Computed values

Formula & Symmetry & Case & Method & V/N [Å³/atom] & measured \\
\hline
anatase-type SnO2 & I41/amd & - & PBE & 14.1 & SnO2 (P42/mnm): volume 11.91 Å³/atom (diffraction) \\
zinc tin trioxide & R32 & -2.4% biaxial strain in the (0001) plane & PET-OMAD-S (machine-learned potential) & 11.1 & - \\
SnAgAu₂ & C2/m & at 0.5 GPa & MACE-MPA-0 (machine-learned potential) & 19.8 & - \\
MgGaAlO₄ & R3m & +2.4% biaxial strain in the (11-20) plane & PBEsol & 10.6 & - \\
L21 InMnNi₂ & - & -0.8% biaxial strain in the (001) plane & PBE & 13.8 & unstrained InMnNi2 (Fm-3m): volume 13.96 Å³/atom (diffraction) \\
GaInP₂ & Pmn2₁ & - & PET-OMAD-S+D3(BJ) (machine-learned potential) & 22.0 & - \\
MgPb2S2Se & Imm2 & - & PBEsol & 24.1 & - \\
cubic CsPbF3 & Pm-3m & - & PBEsol & 22.2 & volume 22.12 Å³/atom (diffraction) \\
NaInClI & R3m & at 2 GPa & PET-OMat-S (machine-learned potential) & 30.4 & - \\
hawleyite (cadmium(II) sulfide) & - & - & SevenNet-0 (machine-learned potential) & 26.2 & volume 24.81 Å³/atom (diffraction) \\
trizinc diarsenide & Ia-3 & +2% biaxial strain in the (001) plane & r2SCAN & 20.7 & unstrained Zn3As2 (Pn-3m): volume 19.61 Å³/atom (diffraction) \\
ZrTiO4 & P-4m2 & at 3 GPa & PET-MAD-S 1.6 (machine-learned potential) & 10.4 & - \\
CrB-type zirconium monosilicide & - & - & PBEsol & 17.3 & volume 17.49 Å³/atom (diffraction) \\
Li3Ni3TeO8 & R-3m & -1.6% biaxial strain in the (0001) plane & PBEsol & 9.6 & - \\
Al2ScIn3N6 & C2 & - & r2SCAN & 11.1 & - \\
Zr₃Se & P6₃22 & - & PBE & 23.6 & - \\